Task: estimate the r2SCAN+rVV10 result for TlTeO4 (R-3m).
Answer: calculated band gap 0.0 eV

Q: What does r2SCAN give for Ba3CaIr2O9 (P63/mmc)?
A: The calculated band gap is 0.0 eV.

Q: What does HSE06 give for MgHfWN4 (#91)?
A: The calculated band gap is 2.5 eV.

Task: estimate the HSE06 result for barium indate (#46).
Answer: calculated band gap 2.3 eV
Experiment gives it an optical gap of 2.94 eV (at an unstated temperature, by diffuse reflectance spectroscopy, on a polycrystal).

Task: estimate the HSE06 result for Ca2MgTeO6 (P21/c).
Answer: calculated band gap 5.3 eV

Q: What does r2SCAN give for TaNbN2 (#186)?
A: The calculated band gap is 0.0 eV.

Q: What does HSE06 give for CdGeTeO6 (#149)?
A: The calculated band gap is 3.8 eV.

Q: What does r2SCAN+rVV10 give for YBiTe3 (#160)?
A: The calculated band gap is 1.3 eV.